Simulation summary

formula, symmetry, system, theory, remark, cell volume per atom [Å^3/atom], measured
RbKZnTe, "F-43m, #216", -, GGA-PBEsol, -, 35, -
V6WPd, "I4/mmm, #139", -, r²SCAN+D3(BJ)-ATM, -, 14, -
FeCoNi4, "P21/m, #11", -, PET-OMat-S (machine-learned potential), -, 11, -
Mn3Cr3Ge2, "R32, #155", -, r²SCAN, -, 11, -
Ti2FeIr2CuGa2, "P-4m2, #115", "P-4m2 ordering, 67% unlike pairs", GGA-PBEsol, -, 14, -
Zr2InGe, P4/mmm, -, PET-OMat-S (machine-learned potential), -, 21, -
LaCo, "P63/mmc, #194", ε_biax = -1% in the (0001) plane, DFT-LDA, doubtful, 21, -
SrZn2Te3, "P-3m1, #164", -, r²SCAN, -, 28, -
CdAl2O4, P-42m, -, MS-PBEl, -, 13, -
ordered Hf0.5Zr0.5Ta0.5Nb0.5Sn, "Ama2, #40", -, GGA-PBEsol, -, 21, -
ordered Hf0.5Zr0.5In3, "I4mm, #107", -, GGA-PBEsol, -, 22, -
Mn2CuGaN, "P4/mmm, #123", -, PET-OMat-S (machine-learned potential), not the ground state, 11, -
LaCuCdAs2, "P3m1, #156", -, r²SCAN0, -, 23, -
GePb8C3, P3m1, -, PET-OMAD-S (machine-learned potential), -, 25, -
RhRu5, "Cmmm, #65", -, HSEsol, -, 13, -
TiV2W, Immm, -1% biaxial strain in the (100) plane, r²SCAN, -, 15, -
LiMgLa2Ru2Si4, "C222, #21", ε_biax = -1.5% in the (001) plane, r²SCAN, -, 18, -
MgV5O12, "C2, #5", -2% uniaxial deformation along [100], GGA-PBEsol, -, 13, -
CI3F, "Pnma, #62", pressurized to 6 GPa, r²SCAN+D3(BJ), -, 25, -
Nb3Mo3PbGe, "R3, #146", +3% uniaxial deformation along [0001], HSE, -, 17, -
CrTa4NbB6, "P2/m, #10", -, PET-OMat-S (machine-learned potential), -, 12, -
BeO, P42/mnm, -2% uniaxial strain along [100], MACE-MPA-0 (machine-learned potential), -, 7, unstrained BeO (P42/mnm): volume 6.97 Å³/atom (diffraction)
NaOsBr6, "R-3m, #166", pressurized to 1 GPa, PET-OMat-S (machine-learned potential), -, 34, -
AlSCl, "R3m, #160", +1.6% uniaxial deformation along [11-20], r²SCAN+rVV10, -, 23, -
Fr2AgBr6, "Fm-3m, #225", -, GGA-PBEsol, -, 33, -
Pd4Cd3Al, "I4/mmm, #139", -, r²SCAN+rVV10, -, 16, -
Pb2RuTaO6, "P4/mmm, #123", pressurized to 15 GPa, TPSS, -, 12, -
Ti2FeF9, "P-3m1, #164", -, DFT-LDA, -, 14, -
Cu6V2S4TeSe3, Cm, +1% biaxial strain in the (001) plane, GGA-PBEsol, -, 21, -
NaHSe (sodium hydroselenide), "Ama2, #40", -, r²SCAN+D3(BJ), doubtful: it relaxed to a cell whose proportions differ from the given one's by over 8%, 21, -
TaPtSi, "P-62m, #189", -, SevenNet-l3i5 (machine-learned potential), -, 15, -
Be8HfSc3, "Fmmm, #69", -, GGA-PBEsol, -, 13, -